Simulation summary

crystal  space group  system  method  remark  highest Γ-point phonon frequency [cm-1]  experimental value
ordered Zn0.25Cd0.75Se  I-42m  -1.6% axial strain in the [110] direction  PBE+D3(BJ)  without LO-TO splitting  197  -
GaSc5AlN7  Cm  -  PET-OMat-S+D3(BJ) (machine-learned potential)  without LO-TO splitting  690  -
PtIrMn3Mo3  Pm  -  PET-OMat-S (machine-learned potential)  without LO-TO splitting  261  -
rutile SnO2  P42/mnm  +0.5% biaxial strain in the (001) plane  rigid-ion Morse (force field)  without LO-TO splitting  846  unstrained SnO2 (rutile, P42/mnm): highest zone-centre phonon = 782 cm⁻¹ (single crystal, B2g, Raman active)
Ru2BiNaO6  R3  -  MACE-MPA-0 (machine-learned potential)  without LO-TO splitting  551  -
calcite-type GaBO3  -  -  DFT-r2SCAN  without LO-TO splitting  1251  -
ZrSiC2  P3m1  +2% axial strain in the [1-100] direction  DFT-PBE  without LO-TO splitting  824  -
ZnHgCdS3  Imm2  -  Stillinger-Weber (force field)  without LO-TO splitting  442  -
Si3Ge2Sn  P3m1  -0.5% equibiaxial strain in (0001)  GFN1-xTB (tight binding)  without LO-TO splitting  452  -
ordered Hg0.5Zn0.5S  R3m  same cell size and shape as HgZnSe2  DFT (LDA)  without LO-TO splitting  270  -
GaS  R-3m  -3% uniaxial strain along [1-100]  PBE+D3(BJ)  without LO-TO splitting  375  GaS (3R rhombohedral R-3m): highest zone-centre phonon = 362 cm⁻¹ (film, Raman)
GaLu3O6  R3  -  DFT-PBE  without LO-TO splitting  598  -
Mo3WTaP5  P3m1  -  PET-MAD-S 1.6 (machine-learned potential)  without LO-TO splitting  434  -
GaInS3  R3c  -3% equibiaxial strain in (0001)  SevenNet-l3i5+D3(BJ) (machine-learned potential)  without LO-TO splitting  362  -
ZnHgSSe  P3m1  -  DFT-PBEsol  without LO-TO splitting  273  -
AuSr2C  Cmcm  -  PET-MAD-S 1.6 (machine-learned potential)  doubtful: it relaxed to a cell whose proportions differ from the given one's by over 8%; without LO-TO splitting  347  -
YGaSc2N4  Imm2  -  PET-OMat-S (machine-learned potential)  without LO-TO splitting  638  -
SnGeO4  P2/c  -3.6% biaxial strain in the (100) plane, other dimensions held  DFT-PBEsol  without LO-TO splitting  838  -
CuLaOS  P4/nmm  +3% axial strain in the [110] direction  DFT-PBEsol  without LO-TO splitting  471  -
La2MgS4  Fd-3m  under 3 GPa  PET-OMat-S (machine-learned potential)  without LO-TO splitting  309  -
ordered InP0.5Sb0.5  R3m  -  PET-MAD-S 1.6 (machine-learned potential)  without LO-TO splitting  297  -
ordered Cd0.5Zn0.5Te  R3m  -  DFT-PBE  without LO-TO splitting  164  -
PbSrAsI  Pmm2  -  PBE+D3  without LO-TO splitting  178  -
Ga2CdPdBa  P4/nmm  -  MACE-MPA-0 (machine-learned potential)  without LO-TO splitting  159  -
Ge3C  P-3m1  -  PET-OMat-S (machine-learned potential)  without LO-TO splitting  834  -
Sn2In2Au  C2/c  -  PET-OMat-S (machine-learned potential)  without LO-TO splitting  131  -
hcp Fe  P63/mmc  -  SevenNet-0 (machine-learned potential)  without LO-TO splitting  217  -
InLiS  P4/mmm  -  MACE-MPA-0 (machine-learned potential)  without LO-TO splitting  299  -
SiC  Pmma  -  DFT-PBE  without LO-TO splitting  1042  SiC (3C (zinc blende), F-43m): highest zone-centre phonon = 797.5 cm⁻¹ (292 K, FTIR reflectance)
Li8SnO6  P63cm  -  rigid-ion Morse (force field)  without LO-TO splitting  801  -
InGaAsSb  Pmm2  +1% axial strain in the [010] direction  PET-OMat-S (machine-learned potential)  without LO-TO splitting  209  -
AgLi3Cl3Br  I4mm  +2% axial strain along [110] at fixed cross-section  DFT-PBE  without LO-TO splitting  283  -